First-principles data

crystal & space group & case & theory & remark & result & experimental value \\
\hline
Sn$_{3}$Se$_{4}$Te$_{2}$ & P$\bar{3}$m1 & - & rev-vdW-DF2 & doubtful: it relaxed to a cell whose proportions differ from the given one's by over 8% & energy of formation -0.2 eV per atom & - \\
W2GeC & P63/mmc & - & optB88-vdW & - & density of states within about 0.2 eV of the Fermi level 0.525 states/eV per atom; shear modulus (Hill average) 68.86 GPa; Young's modulus (Hill average) 187.3 GPa; elastic constant C11 291.9 GPa; elastic constant C12 169.1 GPa; elastic constant C13 194.5 GPa & - \\
CrB4 & Immm & +0.8% biaxial strain in the (001) plane & r2SCAN & without LO-TO splitting & top optical phonon 953 cm⁻¹ & - \\
Lu$_{2}$C$_{3}$N$_{6}$ & R$\bar{3}$c & - & CAM-B3LYP & - & theoretical band gap 8.3 eV & - \\
Mg2CdO3 & P-3m1 & - & PBEsol & - & elastic constant C33 301.7 GPa; elastic constant C44 72.94 GPa; Poisson's ratio (Hill average) 0.269; longitudinal speed of sound in a polycrystal 6.950 km/s; transverse speed of sound in a polycrystal 3.908 km/s; elastic Debye temperature 589.9 K & - \\
CuPt-ordered In$_{0.5}$Al$_{0.5}$P & R3m & under 4 GPa & PBEsol & - & volume 22 Å³ per atom & - \\
TiAl3-type Pt$_{3}$V & - & uniaxial strain ∥ [110]: -0.75% & PBEsol & - & volume 14 Å³ per atom & unstrained Pt3V (I4/mmm): volume 14.58 Å³/atom (diffraction) \\
Si$_{2}$SO$_{3}$ & C2 & - & PET-OMAD-S (machine-learned potential) & - & transverse speed of sound in a polycrystal 3.517 km/s; elastic Debye temperature 448.8 K & - \\
baddeleyite-type TiO$_{2}$ & - & [100]–[010] shear strain: +1.5% & r2SCAN & - & mean distance to the nearest neighbour 1.906 Å; shortest distance from O to its first shell of neighbours 1.857 Å; longest distance from O to its first shell of neighbours 2.235 Å & - \\
Al$_{5}$CuNbTi & P4/mmm & - & PBEsol & - & elastic constant C33 212.8 GPa; elastic constant C44 77.97 GPa; Poisson's ratio (Hill average) 0.250; longitudinal speed of sound in a polycrystal 6.971 km/s; transverse speed of sound in a polycrystal 4.023 km/s; elastic Debye temperature 535.4 K & - \\
PbSrNa$_{2}$Cl$_{6}$ & R3 & - & rev-vdW-DF2 & - & theoretical smallest direct gap 4.299 eV & - \\
CdAlSiN3 & P21 & +3% biaxial strain in the (100) plane & PBEsol & - & energy relative to the unstrained cell 22.81 meV/atom; mean in-plane stress, positive in tension 10.55 GPa & - \\
ZnCu$_{2}$Cl$_{4}$ & P$\bar{4}$2m & - & PBEsol & - & energy of formation -0.7 eV per atom & - \\
ordered Mg$_{0.6}$Zn$_{0.4}$S$_{0.6}$Se$_{0.4}$ & R3m & - & r2SCAN & - & lowest optical phonon at the zone centre (negative if imaginary) 35.19 cm⁻¹; mean electronic relative permittivity 4.687; long-wavelength refractive index (mean over directions) 2.165 & - \\
CuNiAgHf & Pmmm & in the unit cell of HfRhNiCu & r2SCAN+rVV10 & - & density of states within about 0.2 eV of the Fermi level 1.052 states/eV per atom; mean Fermi velocity 2.861 10⁵ m/s; largest spin moment on one atom 0.000 μB & - \\
CdAgNaSiS$_{2}$Se$_{2}$ & P1 & - & HISS & - & theoretical band gap 2.6 eV & - \\
RbBeSb & P-6m2 & - & r2SCAN & - & volume 30 Å³ per atom & - \\
CoK$_{2}$O$_{2}$F & P$\bar{3}$m1 & - & PET-OMat-S (machine-learned potential) & - & elastic constant C44 45.54 GPa; Poisson's ratio (Hill average) 0.201; longitudinal speed of sound in a polycrystal 5.618 km/s; transverse speed of sound in a polycrystal 3.438 km/s; elastic Debye temperature 476.3 K & - \\
InCuSiSe$_{4}$ & I$\bar{4}$ & - & TPSS & - & energy of formation -0.4 eV per atom & - \\
SnZnLa$_{2}$ & Pmm2 & - & r2SCAN & - & lattice constant c 5.273 Å & - \\
CdCaSrAsSb & Cmc2$_{1}$ & uniaxial strain ∥ [100]: -2% & HSE06 & without LO-TO splitting & top optical phonon 217 cm⁻¹ & - \\
Ga3P2As & P3m1 & -0.75% biaxial strain in the (0001) plane & MS2 & - & volume 21 Å³ per atom & - \\
TiTeSe$_{2}$S$_{2}$ & P$\bar{1}$ & (100) plane strained biaxially by +1.2% & rVV10 & - & volume 25 Å³ per atom & - \\
BeLiP & R$\bar{3}$m & - & r2SCAN & - & lattice constant a 3.749 Å; lattice constant c 19.68 Å; density 1.952 g/cm³; mean distance to the nearest neighbour 2.293 Å & BeLiP (anti-PbFCl type, P4/nmm): density 1.98 g/cm³ \\